Computed values

MoS₂Te₂W, neutral sulfur vacancy (next to 2 Mo and 1 W) in a sheet, supercell of 36 atoms by DFT-PBEsol (remark: doubtful) → ionization energy 4.24 eV
AlCo₂Zr₂ (100) surface (P4/mbm, #127), d_slab = 3.4 Å by DFT-PBEsol → surface formation energy 2.09 J/m^2
Ga₄Se₃Te (P6₃mc, #186), germanium substituting for gallium (site 1 of 4), 4.17% Ge doping by rev-vdW-DF2 → calculated occupied-unoccupied gap 0.000 eV
Ge₂SiSn (110) surface (Imm2, #44), 11.8-Å-thick slab passivated with hydrogen by LAK → calculated electronic band gap 1.42 eV
Pt₄Rh₄W (110) surface (I4/mmm, #139), d_slab = 11.5 Å by DFT-PBEsol → surface formation energy 2.45 J/m^2
CuAsO2, sheet by TM → ionization energy 4.51 eV
PdAu9Ag2 (P4/mmm), neutral Ag vacancy, 24-atom cell by DFT (LDA) → DOS near EF (about ±0.4 eV) 0.314 states/eV per atom
Al₈CuMoTa (Cm, #8) by SG4 (remark: doubtful: the average over energy may be far from the value at the Fermi level itself, and can even change the other way) → DOS near EF (about ±0.4 eV) 0.258 states/eV per atom
GaTi₂Zn (P4/mmm, #123) by vdW-DF3-opt1 → DOS near EF (about ±0.4 eV) 0.866 states/eV per atom
AsLaO₈ScV (I4̄m2, #119) by DFT-r2SCAN → conduction-band effective mass 1.84 mₑ
AgAl₄Cu₄Rh (P4/m, #83) by PET-MAD-S 1.6 (machine-learned potential) → average volume per atom 13.2 A^3/atom
Ba₂Ir₂O₃S (Pm, #6) by DFT-r2SCAN → average volume per atom 19.2 A^3/atom
zircon-type HoO₄V (110) surface, d_slab = 5.0 Å by DFT-HSE06 → calculated electronic band gap 4.71 eV; vs experimental value: bulk HoO4V (I41/amd): band gap = 3.79 eV (optical absorption)
Ge₃HfN₈Si₂ (C2/m, #12) by DFT-r2SCAN → a-axis lattice constant 10.03 angstrom, unit-cell parameter b 5.812 angstrom, unit cell dimension c 5.844 angstrom
1T-ZrTe2 (P-3m1), Ba substituting for Zr, 1 in 9 by PET-OMat-S (machine-learned potential) (remark: doubtful: it includes the strain energy of another functional's geometry) → energy of substitution 1.16 eV
AgSe₃SrY (P2₁/m, #11), neutral strontium vacancy, 24-atom supercell, referenced to the pure elements by DFT-PBEsol → defect formation enthalpy ΔHf 5.62 eV